Sc2IrNi2Pt (space group C2/m) by HSE => computed bandgap 0.00 eV
FGeSr (space group R3̄m, rhombohedral), (112̄0) surface plane, t_film = 6.1 Å by WC (remark: doubtful: it includes the strain energy of another functional's geometry) => γ_surf 0.70 J/m^2
AgInSTe (space group Cc, monoclinic), (0 1 0) surface plane, t_film = 4.3 Å by MS1 => ionization energy 5.72 eV
Ti₂V₄W₃ (space group P3̄m1, trigonal) by r²SCAN => a 4.370 Å, c-axis lattice parameter 8.047 Å, D_calc 10.62 g/cm^3, ⟨d_NN⟩ 2.650 Å, minimum distance between any two atoms 2.643 Å
GaGeMn₂ (space group I4mm, tetragonal) by MACE-MPA-0 (machine-learned potential) => lowest zone-center optical phonon frequency (negative if imaginary) 89.83 1/cm
Co₃Ni₃Ru (space group R3m, rhombohedral) by SevenNet-0 (machine-learned potential) => lowest zone-center optical phonon frequency (negative if imaginary) 53.16 1/cm
ScZr4N5 (space group I4/m), (110) surface, 20.3 Å film by TASK => work function Φ 1.19 eV
MnFe2Al (space group I4/mmm), Ag substituting for Mn, 1 in 8 by PET-OMat-S (machine-learned potential) => substitution energy 2.33 eV
HfO₁₀V₂W (space group P4, tetragonal), neutral native O interstitial (Oᵢ), relative to the pure elements, supercell of 28 atoms by GGA-PBEsol => energy of formation 0.26 eV
B₂FeTa₂ (space group P4/mbm, tetragonal), substitutional C on the B site (C_B), 1 out of 12 by HSE => near-Fermi-level density of states (DOS, window half-width ≈ 0.4 eV) 0.213 states/eV per atom, spin polarization near the Fermi level -5.96 %, net spin magnetisation per cell 13.65 μ_B, largest local magnetic moment (spin contribution) 2.690 μ_B
Ba₅Nb₄O₁₅ (space group P3̄m1, trigonal), substitutional Cd on the Nb site (Cd_Nb) (3-fold site), 1 out of 4 by GGA-PBEsol => computed largest gap near E_F 1.440 eV, computed electronic gap between occupied and empty levels 0.214 eV [experimental value: undoped Ba5Nb4O15 (P-3m1): band gap 3.59 eV (powder, UV-vis diffuse reflectance)]
Sc6PtSe2 (space group P-62m), (10-10) surface, 6.5 Å film by HSE (remark: doubtful: it includes the strain energy of another functional's geometry) => γ_surf 0.67 J/m^2
MoReS₂Se₂ (space group Pm, monoclinic), 2D sheet, 1L by DFT-LDA => work function Φ 4.59 eV
TiPd6In (space group P4/mmm), Mn substituting for Ti, 1 in 4 by r²SCAN => a 3.952 Å, c-axis lattice parameter 7.883 Å, average bond length at the dopant site (12 nearest neighbors) 2.774 Å, relative change in volume per atom 0.147 %
IrRh3 (space group Pm-3m), (111) surface, 4.4 Å film by GGA-PBEsol => γ_surf 2.47 J/m^2
Ga₃Zr₅ (space group P6₃/mcm, hexagonal), substitutional Hf on the Zr site (Hf_Zr) (8-fold site), 1 out of 20 by r²SCAN-L (remark: doubtful: it includes the strain energy of another functional's geometry) => substitution energy 0.09 eV